First-principles data

Q: What does PET-OMAD-S (machine-learned potential) give for HgLi5 (P-6m2, no. 187)?
A: The Hill-averaged shear modulus GH is 5.50 GPa, the Young's modulus (Voigt–Reuss–Hill average) is 15.00 GPa, the c11 is 25.62 GPa, the c12 is 19.72 GPa, the c13 is 10.03 GPa and the c33 is 33.99 GPa.

Q: What does DFT-PBE give for TiCrSe2 (P-3m1)?
A: The magnetization M is 0.96 μB per atom.

Task: estimate the DFT-PBEsol result for Sr2ZrTiO6 (I4/m) (-0.75% biaxial strain in the (100) plane).
Answer: unit-cell edge length c 8.024 Å, mass per unit volume 5.390 g/cm³, average nearest-neighbor distance 2.089 Å, min. Zr–1NN distance 2.064 Å, distance from Zr to its farthest first-shell neighbor 2.077 Å and out-of-plane strain ε⊥ for the (100) orientation 0.568 %

Q: What does vdW-DF2 give for Sc3Ga2N5 (I4/mmm)?
A: The average volume per atom is 11.7 Å³ per atom.

Task: estimate the AM05 result for BaSrHf2O6 (P4/mmm) (-1% uniaxial strain along [001]).
Answer: effective mass of electrons 0.46 m_0

Task: estimate the DFT-PBEsol result for a 2D slab of HfSSe.
Answer: ΔEf -1.45 eV per atom

Q: What does HSE06@PBE give for SnSi3O8 (P3m1)?
A: The computed band gap Eg is 5.12 eV.

Task: estimate the SevenNet-l3i5+D3(BJ) (machine-learned potential) result for SSe3SnZr (P3m1, no. 156) ((0001) biaxial strain, ε = -2.4%).
Answer: average volume per atom 24.0 Å³ per atom

Task: estimate the DFT-PBE result for Be3MgO4 (Pm) (remark: doubtful).
Answer: reciprocal of the direction-averaged inverse hole effective mass 2.594 m_0

Q: What does DFT-r2SCAN give for Hg2S3SeZn2 (P3m1, no. 156)?
A: The c13 is 44.56 GPa, the c33 is 120.1 GPa, the c44 is 17.49 GPa, the VRH Poisson's ratio is 0.350, the polycrystalline longitudinal sound velocity is 3.822 km s⁻¹ and the polycrystalline transverse sound velocity is 1.834 km s⁻¹.

Q: What does DFT-PBE give for AgAlSSe (I212121, no. 24)?
A: The ΔEf is -0.69 eV per atom.

Task: estimate the DFT-PBEsol result for CuO (P42/mmc, no. 131) ((001) biaxial strain, ε = -1.5%).
Answer: computed band gap Eg 0.00 eV

Task: estimate the SevenNet-l3i5 (machine-learned potential) result for Al2C4Nb3Ti3 (P-3m1, no. 164).
Answer: average volume per atom 13.2 Å³ per atom

Task: estimate the PBE+SOC result for a sheet of HfSe2.
Answer: computed band gap Eg 0.23 eV

Q: What does DFT-PBEsol give for Fe3Pt2Ni3 (Pmmm) (+1% biaxial strain in the (010) plane, other dimensions held)?
A: The average nearest-neighbor distance is 2.583 Å, the min. Pt–1NN distance is 2.580 Å and the distance from Pt to its farthest first-shell neighbor is 2.595 Å.

Q: What does PBE0@PBE give for AlNbO6Sr2 (P4/mmm, no. 123) ((001) biaxial strain, ε = -0.8%)?
A: The computed lowest direct bandgap is 3.803 eV.

Q: What does Stillinger-Weber (force field) give for wurtzite CdS (P63mc, no. 186) ((0001) biaxial strain, ε = +2.4%)?
A: The average volume per atom is 25.7 Å³ per atom.
In the lab, unstrained CdS (P63mc) shows a volume of 25.12 Å³/atom (diffraction).

Task: estimate the DFT-PBE result for Co3Fe2Ni2 (I4mm, no. 107) (+3.6% [110] uniaxial strain).
Answer: average volume per atom 11.2 Å³ per atom

Task: estimate the vdW-DF-cx result for MgGeO2 (P4mm).
Answer: lowest optical-branch frequency at the BZ center (negative for an imaginary mode) 100.5 1/cm

Task: estimate the DFT-r2SCAN result for Mg3SSe2 (I-4m2).
Answer: c33 65.84 GPa, c44 27.86 GPa, VRH Poisson's ratio 0.341, polycrystalline longitudinal sound velocity 5.191 km s⁻¹, polycrystalline transverse sound velocity 2.552 km s⁻¹ and Debye temperature from elastic wave velocities 292.0 K

Q: What does DFT (LDA) give for GeN4Si2Zn (I-4, no. 82)?
A: The density of states N(E) averaged over approximately EF ± 0.2 eV is 0.087 states/eV per atom.

Q: What does DFT-PBE give for PtReS2Se2 (P3m1, no. 156) (remark: doubtful: it includes the strain energy of another functional's geometry)?
A: The ΔEf is -0.01 eV per atom.

Task: estimate the SCAN result for MgO3Ti (P4mm, no. 99).
Answer: computed lowest direct bandgap 3.629 eV
Experimentally, MgO3Ti (R-3) has a band gap of 3.7 eV (298 K).

Task: estimate the r²SCAN+D3(BJ) result for GaInSe2 (R3m, no. 160) (under 4 GPa).
Answer: volume strain εV -9.609 %

Q: What does PET-OMAD-S (machine-learned potential) give for CoCuO4Ti (Imma, no. 74) (remark: without LO-TO splitting)?
A: The highest-frequency Γ mode without LO–TO splitting is 618 1/cm.

Task: estimate the DFT-HSE06 result for alpha-NaO2V (remark: not the ground state).
Answer: maximum spin magnetic moment on a single atom 1.843 μ_B
Measurements on NaO2V (C2/m) find an ordered moment of 0.98 μB (powder, for V).

Task: estimate the SevenNet-l3i5 (machine-learned potential) result for Na2NbO6Ta (R3, no. 146) (+1.5% [0001] uniaxial strain).
Answer: average volume per atom 12.5 Å³ per atom

Q: What does DFT-PBE give for Al6CoFe2Nd3 (R-3m, no. 166)?
A: The average volume per atom is 18.6 Å³ per atom.

Q: What does DFT-PBEsol give for NbO8TiV2 (Pmmm, no. 47) (under 5 GPa)?
A: The a is 2.911 Å, the b is 6.464 Å, the unit-cell edge length c is 6.516 Å, the mass per unit volume is 5.020 g/cm³, the average nearest-neighbor distance is 1.941 Å and the min. V–1NN distance is 1.936 Å.

Q: What does BLYP give for Ag2AlCo (P3m1, no. 156) (under 2.5 GPa)?
A: The density of states N(E) averaged over approximately EF ± 0.2 eV is 0.619 states/eV per atom, the avg. Fermi velocity vF is 4.062 10⁵ m/s, the spin polarisation of the electronic states near the Fermi level is -35.19 % and the maximum spin magnetic moment on a single atom is 1.011 μ_B.

Q: What does DFT-PBEsol give for a sheet of GaTe (+3% uniaxial strain in its plane, at right angles to a shortest lattice vector)?
A: The VBM depth below vacuum is 5.30 eV.

Q: What does DFT-PBEsol give for CuN2TlZr (P-4m2, no. 115)?
A: The mass per unit volume is 7.292 g/cm³, the average nearest-neighbor distance is 2.259 Å, the a is 3.801 Å, the unit-cell edge length c is 6.101 Å and the Zr-site bond length averaged over the 4 nearest neighbours is 2.109 Å.